DFT results

Formula; Space group; Functional; Result; expt.
LiLuW2O8; No. 13; HSE06; computed minimum direct band gap 5.24 eV; -
wurtzstannite Cu2CdGeS4; -; HSE06; "computed minimum direct band gap 1.72 eV; mass density 4.54 g/cm3; decomposition energy (negative if stable) -19 meV/atom"; band gap 2.05 eV (orthorhombic wurtzite-like, quoted from earlier experiment), density 4.6 g/cm³ (orthorhombic, from X-ray cell)